{"compound": "tetragonal Pt2Si(101)", "space_group": "I4/mmm", "system": "outer planes as cut: Pt/Si/Pt/Pt at depths of 0.0/0.8/1.7/3.3 Å, axes: 4.0 × 4.0 × 6.0 Å", "measured": "Pt2Si (I4/mmm): work function = 5.17 eV (photoemission in ultrahigh vacuum)", "method": "RPBE//rev-vdW-DF2", "remark": "not checked against measurements", "work function Φ [eV]": 4.81}
{"compound": "Cu(110) under 3% of biaxial compression", "method": "RPBE", "work function Φ [eV]": 4.12}